Computed values

Na2S (space group P63/mmc) was studied in r2SCAN, where its shear modulus (Hill average) equals 11.11 GPa, its Young's modulus (Hill average) equals 29.83 GPa, its elastic constant C11 equals 58.07 GPa, its elastic constant C12 equals 49.43 GPa and its elastic constant C13 equals 15.38 GPa.
In3Ga2AlP6 (space group Cm) was studied in PET-MAD-S 1.6 (machine-learned potential), where its shear modulus (Hill average) equals 39.23 GPa, its Young's modulus (Hill average) equals 99.55 GPa, its Poisson's ratio (Hill average) equals 0.269, its Vickers hardness (empirical estimate) equals 5.924 GPa, its longitudinal speed of sound in a polycrystal equals 5.433 km/s and its transverse speed of sound in a polycrystal equals 3.054 km/s.
ZrV3Si4 (space group Pm) was studied in PET-OMat-S (machine-learned potential), where its shear modulus (Hill average) equals 85.49 GPa, its Young's modulus (Hill average) equals 217.4 GPa, its Poisson's ratio (Hill average) equals 0.272, its longitudinal speed of sound in a polycrystal equals 7.281 km/s, its transverse speed of sound in a polycrystal equals 4.078 km/s and its elastic Debye temperature equals 555.6 K.
Within PET-MAD-S 1.6+D3(BJ) (machine-learned potential), AlBNSb (space group P-6m2) is found to have a shear modulus (Hill average) of 28.26 GPa, a Young's modulus (Hill average) of 74.20 GPa, an elastic constant C11 of 333.2 GPa, an elastic constant C12 of 147.3 GPa, an elastic constant C13 of 4.76 GPa and an elastic constant C33 of 22.05 GPa.
WO3 (space group Pm-3m) was studied in PBE, where its shear modulus (Hill average) equals 127.1 GPa, its Young's modulus (Hill average) equals 322.7 GPa, its energy relative to the P4/ncc structure equals 31.57 meV/atom, its Poisson's ratio (Hill average) equals 0.269 and its longitudinal speed of sound in a polycrystal equals 7.653 km/s.
zinc blende SiGe (space group F-43m) was studied in PET-OMAD-S (machine-learned potential), where its shear modulus (Hill average) equals 46.46 GPa, its Young's modulus (Hill average) equals 116.0 GPa, its elastic constant C11 equals 121.0 GPa, its elastic constant C12 equals 54.40 GPa and its elastic constant C44 equals 58.06 GPa.
Within r2SCAN, indium nitride (InN) is found to have a shear modulus (Hill average) of 56.87 GPa, a Young's modulus (Hill average) of 150.1 GPa, an elastic constant C11 of 223.1 GPa, an elastic constant C12 of 109.9 GPa, an elastic constant C13 of 89.57 GPa and an elastic constant C33 of 226.8 GPa. In the lab, InN (P63mc) shows a C12 of 104 GPa (298 K). In the lab, InN (P63mc) shows a C11 of 225 GPa (film, grazing-incidence inelastic x-ray scattering), a C13 of 108 GPa (film, grazing-incidence inelastic x-ray scattering) and a C33 of 265 GPa (film, grazing-incidence inelastic x-ray scattering).
Pb2GeS2Se (space group P3m1) was studied in PET-OMAD-S (machine-learned potential), where its shear modulus (Hill average) equals 14.07 GPa, its Young's modulus (Hill average) equals 38.65 GPa, its elastic constant C11 equals 74.35 GPa, its elastic constant C12 equals 42.83 GPa, its elastic constant C13 equals 37.25 GPa and its elastic constant C33 equals 74.45 GPa.
Cu3Co3Ni4 (space group P4mm) was studied in MACE-MPA-0 (machine-learned potential), where its shear modulus (Hill average) equals 84.32 GPa, its Young's modulus (Hill average) equals 218.1 GPa, its elastic constant C11 equals 312.6 GPa, its elastic constant C12 equals 75.46 GPa, its elastic constant C13 equals 139.0 GPa and its elastic constant C33 equals 252.8 GPa.
Within MACE-MPA-0+D3(BJ) (machine-learned potential), BaSrP4O12 (space group P2/m) is found to have a shear modulus (Hill average) of 76.59 GPa, a Young's modulus (Hill average) of 194.5 GPa, a Poisson's ratio (Hill average) of 0.270, a longitudinal speed of sound in a polycrystal of 7.419 km/s, a transverse speed of sound in a polycrystal of 4.167 km/s and an elastic Debye temperature of 615.0 K.
Within PET-OMat-S (machine-learned potential), TaMo (space group Cmmm) is found to have a shear modulus (Hill average) of 63.63 GPa, a Young's modulus (Hill average) of 174.1 GPa, a Poisson's ratio (Hill average) of 0.368, a longitudinal speed of sound in a polycrystal of 4.736 km/s, a transverse speed of sound in a polycrystal of 2.164 km/s and an elastic Debye temperature of 282.8 K.
Pb2GeSe3 (space group P-3m1) was studied in MACE-MPA-0 (machine-learned potential), where its shear modulus (Hill average) equals 23.39 GPa, its Young's modulus (Hill average) equals 60.53 GPa, its elastic constant C11 equals 77.44 GPa, its elastic constant C12 equals 27.53 GPa, its elastic constant C13 equals 39.99 GPa and its elastic constant C33 equals 70.41 GPa.